Calculated properties

When B6Ba2MgO12 (R-3) is measured, the optical gap is 6.97 eV (single crystal, UV transmission cut-off). Calculations on rhombohedral B6Ba2MgO12 (R-3) with HSE06 yield a calculated Eg^dir of 7.56 eV and a calculated band gap with SOC of 7.19 eV.
Calculations on orthorhombic GaIr6Sc5 (Immm) with r²SCAN yield an imaginary part of the interband dielectric function at 0.5 eV of 109, an imaginary part of the interband dielectric function at 0.75 eV of 105, an imaginary part of the interband dielectric function at 1 eV of 60, an imaginary part of the interband dielectric function at 1.25 eV of 41, an imaginary part of the interband dielectric function at 1.5 eV of 29 and an imaginary part of the interband dielectric function at 2 eV of 16.
Calculations on monoclinic INRb (P21/c) with r²SCAN+rVV10 yield an energy above the hull (EAH) of 49 meV/atom, a cohesive energy of the solid of 3.47 eV/atom, a D_calc of 2.78 g/cc and a ΔEf with SOC of -1.098 eV/atom.
Calculations on AgIn(SeO3)2 (Pnma) with r²SCAN yield a hole mass along the b-axis of 2.0 mₑ.